vdW-DF3-opt2 gives chrysoberyl (Al2BeO4) a cell volume per atom of 8.2 Å^3/atom. In experiments on it, the volume is 8.14 Å³/atom (diffraction).
B3LYP predicts that orthorhombic perovskite HfO3Sr (space group Pnma) has a cell volume per atom of 14.0 Å^3/atom.
RPBE gives D03 Mn3Si a cell volume per atom of 11.5 Å^3/atom. When it is measured, the volume is 11.71 Å³/atom (diffraction).
r2SCAN+rVV10 gives wurtz-stannite AgCd2GaS4 a cell volume per atom of 23.1 Å^3/atom. As measured, it has a volume of 23.30 Å³/atom (293 K, diffraction).